Simulation summary

formula  symmetry  case  measured  method  calculated bandgap [eV]
BaMgC2O6  R-3m  (11-20) surface, 7.5 Å film  -  LDA  3.7
Al5As4Sb  I-4m2  (100) surface, 8.2 Å film  -  HSE06  1.4
BN  P-6m2, No. 187  two-dimensional crystal, 3-layer slab  BN (P-6m2): optical gap 6.15 eV (nanostructure, 1 layer, 4 K, deep-UV reflectance contrast)  rev-vdW-DF2  4.4
SiO2  -  (001) slab, thickness ≈ 9 Å  -  PBE+D3  3.5
MoSTe  -  two-dimensional crystal  -  PBE0@PBE  2.4
pyrochlore Zr2Lu2O7  -  -  -  r²SCAN+rVV10  2.7
Na2Te  Fm-3m, No. 225  (111) surface plane, film thickness 16.4 Å  -  PBE0@PBE  3.7
Mo3TeSe5  -  two-dimensional crystal  -  WC  1.4
monoclinic HfO2  -  -  band gap 5.9 eV  HSE06  5.6
AlAg  I41/amd, No. 141  -  -  PBE  0.0
ZrTiO4  I-4m2  (100) surface, 7.8 Å film  bulk ZrTiO4 (alloy, Pbcn): band gap 3.65 eV (diffuse reflectance at room temperature)  BLYP  3.0
SnHfO4  P21/c, No. 14  -  -  HSE06@PBE  4.4